{"formula": "hexagonal potassium beryllium cobalt fluoride KBe3CoF9", "sg": "P-6c2", "xc": "r2SCAN", "net magnetization [Bohr magnetons per atom]": 0.21}
{"formula": "InGa2Sb3", "sg": "Imm2", "xc": "r2SCAN", "V/N [A^3/atom]": 30.9}
{"formula": "AgCu2Sn", "sg": "Fm-3m", "case": "+3% biaxial strain in the (111) plane", "xc": "PBE+D3(BJ)", "theoretical bandgap [eV]": 0.00}
{"formula": "rhombohedral lead zinc selenide PbZnSe2", "sg": "R3m", "xc": "LDA", "harmonic mean of the directional hole effective masses [mₑ]": 0.617}
{"formula": "MgS", "sg": "P63mc", "case": "-1.5% uniaxial strain along [1-100], other dimensions held", "xc": "PBEsol+D3", "theoretical bandgap [eV]": 3.52}
{"formula": "cubic Ta-Ga-Pb compound Ta6GaPb", "sg": "Pm-3", "xc": "MACE-MPA-0 (machine-learned potential)", "heat of formation [eV/atom]": 0.07}
{"formula": "VNbSe4", "sg": "Cmmm", "case": "+2% biaxial strain in the (001) plane, other dimensions held", "xc": "PBEsol", "mean nearest-neighbour distance [Å]": 2.488, "minimum first-shell distance around V [Å]": 2.438, "maximum distance from V to its first-shell neighbors [Å]": 2.550}
{"formula": "orthorhombic Al2B4N3P3", "sg": "Amm2", "xc": "PBE+D3(BJ)", "heat of formation [eV/atom]": -0.27}
{"formula": "CoAgGa", "sg": "P3m1", "case": "spins alternating (10-10) planes", "xc": "vdW-DF-cx", "theoretical bandgap [eV]": 0.00}
{"formula": "tetragonal Ga3As2P", "sg": "I-4m2", "xc": "r2SCAN", "V/N [A^3/atom]": 21.9}
{"formula": "rhombohedral lithium metaphosphate (LiPO3)", "sg": "R3m", "xc": "rev-vdW-DF2", "crystallographic density Dx [g/cm^3]": 1.829, "mean nearest-neighbour distance [Å]": 1.562, "cell length a [Å]": 5.623, "c-axis lattice parameter [Å]": 8.543, "average Li-site bond length (3 nearest neighbors) [Å]": 1.870, "experiment": "LiPO3 (monoclinic, P2/c): density 2.461 g/cm³"}
{"formula": "V2InC", "sg": "P63/mmc", "case": "-1.5% uniaxial strain along [1-100]", "xc": "PBEsol", "electronic density of states near the Fermi level (within about 0.2 eV) [states/eV per atom]": 0.613, "energy difference ΔE with respect to the unstrained lattice [meV/atom]": 2.704, "longitudinal stress in uniaxial tension (+) or compression (−) [GPa]": -4.462}
{"formula": "B2 iron rhodium", "xc": "PBE", "net magnetization [Bohr magnetons per atom]": 2.11, "experiment": "saturation moment per atom 1.85 μB (CsCl-type, polycrystal, 52.0 at.% Rh; high-temperature ferromagnetic phase, extrapolated to 0 K, magnetization)"}
{"formula": "β-copper(I) tetraiodomercurate(II)", "case": "+1.2% (100) biaxial strain", "xc": "PBEsol", "V/N [A^3/atom]": 32.1, "experiment": "unstrained Cu2HgI4 (I-42m): volume 32.45 Å³/atom (diffraction)"}
{"formula": "tetragonal Co-Ni-Ag compound Co2NiAg", "sg": "I4/mmm", "xc": "PET-OMat-S (machine-learned potential)", "Voigt–Reuss–Hill shear modulus [GPa]": 51.18, "Young's modulus (Voigt–Reuss–Hill average) [GPa]": 138.7, "elastic stiffness constant C11 [GPa]": 195.9, "elastic stiffness constant C12 [GPa]": 164.7, "elastic stiffness constant C13 [GPa]": 127.0, "elastic stiffness constant C33 [GPa]": 209.6}
{"formula": "orthorhombic hafnium tin oxide HfSnO4", "sg": "Cmmm", "case": "-0.75% (001) biaxial strain", "xc": "PBEsol", "remark": "without LO-TO splitting", "ω_max(Γ) [1/cm]": 775}
{"formula": "rhombohedral GeBiSbSe4", "sg": "R3m", "xc": "PET-OMat-S (machine-learned potential)", "remark": "doubtful: it relaxed to a cell whose proportions differ from the given one's by over 8%; without LO-TO splitting", "ω_max(Γ) [1/cm]": 226}
{"formula": "vanadium rhenium sulfide VReS4", "case": "two-dimensional structure", "xc": "PBE", "theoretical Eg (direct) [eV]": 1.321}
{"formula": "tin selenide (SnSe)", "case": "two-dimensional structure", "xc": "rSCAN", "theoretical bandgap [eV]": 2.50}
{"formula": "rhombohedral lanthanum gallium scandium oxide LaGaSc2O6", "sg": "R3", "xc": "PET-OMAD-S+D3(BJ) (machine-learned potential)", "V/N [A^3/atom]": 11.9}
{"formula": "tetragonal Rh-Pt-Ti compound RhPtTi2", "sg": "P4/mmm", "xc": "PBEsol", "remark": "without LO-TO splitting", "ω_max(Γ) [1/cm]": 324}
{"formula": "tetragonal barium strontium zirconium oxide BaSrZr2O6", "sg": "P4/mmm", "case": "+1.5% (001) biaxial strain", "xc": "PBEsol", "energy difference ΔE with respect to the unstrained lattice [meV/atom]": 7.030, "mean biaxial stress (tension positive) [GPa]": 5.184}
{"formula": "triclinic sodium chromium vanadium oxide Na2CrV3O8", "sg": "P1", "xc": "PBE+U", "heat of formation [eV/atom]": -2.26}
{"formula": "rhombohedral HfCoGe2Si2", "sg": "R3m", "case": "-2% (11-20) biaxial strain", "xc": "PBE", "electronic density of states near the Fermi level (within about 0.2 eV) [states/eV per atom]": 0.277, "energy difference ΔE with respect to the unstrained lattice [meV/atom]": 9.997, "mean biaxial stress (tension positive) [GPa]": -4.897}